DFT results

Calculations on a 2D form of MnBi2Te4 with LDA+U yield a calculated band gap of 0.91 eV. With RPBE, we obtain for HfNbV2O8 [P2, monoclinic] a calculated band gap of 0.00 eV. With PBE, we obtain for YGaAl2N4 [P-42m] (on the lattice of ScGaAl2N4) a calculated band gap of 2.13 eV. Calculations on RbCdSb [P4/nmm] (on the lattice of KCdSb) with vdW-DF-cx yield a calculated band gap of 0.00 eV. Calculations on ordered Sn3.5Ge1.5C2 [R3m, rhombohedral] (at 3 GPa) with PBE yield a calculated band gap of 0.00 eV. With PBEsol, we obtain for ordered Mg0.75Zn0.25S0.5Se0.5 [P3m1, trigonal] a calculated band gap of 1.96 eV. Calculations on WSSe [Cm] (+1.5% uniaxial strain along [010]) with rev-vdW-DF2 yield a calculated band gap of 0.85 eV. In experiments on WSSe (P3m1), the optical gap is 1.9 eV (film, 1 layer, 0 K, photoluminescence). Calculations on CsKPtF6 [F-43m, cubic] with SCAN yield a calculated band gap of 3.46 eV. With PBE0, we obtain for lead titanate [Amm2, orthorhombic] (on the lattice of PbZrO3) a calculated band gap of 4.45 eV. Calculations on ordered Cd0.25Zn0.75O [Cm, monoclinic] (+2% uniaxial strain along [100], other dimensions held) with GLLB-SC yield a calculated band gap of 1.62 eV. As measured, Cd0.25Zn0.75O (alloy, P63mc) has a band gap of 2.46 eV (film, near-band-edge luminescence). With HSEsol, we obtain for PtTe [P63/mmc] a calculated band gap of 0.00 eV. Measurements on PtTe (orthorhombic) find a band gap of 0 eV (a metal, no gap). Calculations on BaCo2CN [Fmmm] (-3% biaxial strain in the (001) plane) with PBEsol yield a calculated band gap of 0.00 eV. With HSE06@PBE, we obtain for ordered Mg0.5Cd0.5Te [P3m1, trigonal] (+1.5% shear strain between [1-100] and [0001]) a calculated band gap of 1.94 eV. With PBE, we obtain for Ge2SiN4 [Pm, monoclinic] (-1% uniaxial strain along [010]) a calculated band gap of 3.24 eV. Calculations on InF3 [Pm-3m] (on the lattice of ScF3) with PBE0 yield a calculated band gap of 7.38 eV. Experiment gives unstrained InF3 (R-3c) a band gap of 8.2 eV. Calculations on ordered In0.75Al0.25P0.5As0.5 [Pmm2, orthorhombic] (+3% biaxial strain in the (001) plane) with GW (G0W0 from PBE) yield a calculated band gap of 0.70 eV. With HSE06, we obtain for ThTi2O6 [C2/c] a calculated band gap of 4.85 eV. Calculations on Ta5NbN6 [Cm, monoclinic] (+1% biaxial strain in the (010) plane, other dimensions held) with revTPSS yield a calculated band gap of 0.00 eV. Calculations on Al4P2BiSb [Pmm2, orthorhombic] with MS2 yield a calculated band gap of 0.46 eV. Calculations on ordered Mg0.4Cd0.6Te [Imm2, orthorhombic] (on the lattice of Mg2Zn3Te5) with PBE yield a calculated band gap of 1.49 eV. In the lab, Mg0.4Cd0.6Te (alloy, F-43m) shows a band gap of 2.35 eV (film, 5 K). Calculations on a 2D form of chromium sulfide bromide with PBE yield a calculated band gap of 0.42 eV. Calculations on ScHfCu2 [P4/mmm, tetragonal] (+1% uniaxial strain along [100]) with LDA yield a calculated band gap of 0.00 eV. With PBEsol, we obtain for hafnium disulfide [Fm-3m, cubic] a calculated band gap of 0.00 eV. Measurements on HfS2 (P-3m1) find a band gap of 1.9 eV. With rev-vdW-DF2, we obtain for Pd3Nb2Se8 [Pbam, orthorhombic] (+2% biaxial strain in the (001) plane) a calculated band gap of 0.63 eV. With mBJ, we obtain for HAlO2 [Pmn21, orthorhombic] a calculated band gap of 7.71 eV. With PBE0@PBE, we obtain for ordered In0.5Ga0.5YN2 [P-42m, tetragonal] (+1.5% biaxial strain in the (100) plane) (remark: doubtful: the step to a band edge, which was taken from another method's bands, may not hold here) a calculated band gap of 2.21 eV. Calculations on ZrSnS4 [P-3m1] with HSE06 yield a calculated band gap of 1.58 eV. Calculations on KY2AgO4 [C2/m, monoclinic] (-2.4% biaxial strain in the (010) plane) with HSE06@PBE yield a calculated band gap of 3.75 eV. Calculations on Si8Ge3C3Sn2 [P3m1, trigonal] (+2% uniaxial strain along [0001], other dimensions held) with PBE yield a calculated band gap of 0.00 eV. Calculations on Sc3C2F [P-3m1, trigonal] (P3m1 order with 17% unlike pairs) with PBEsol yield a calculated band gap of 0.00 eV. Calculations on ordered GaSe0.5S0.5 [P63mc, hexagonal] (-0.5% biaxial strain in the (0001) plane) with GW (G0W0 from PBE) yield a calculated band gap of 2.11 eV. With HSE06@PBE, we obtain for a sheet of Hf3Se5Te a calculated band gap of 1.21 eV.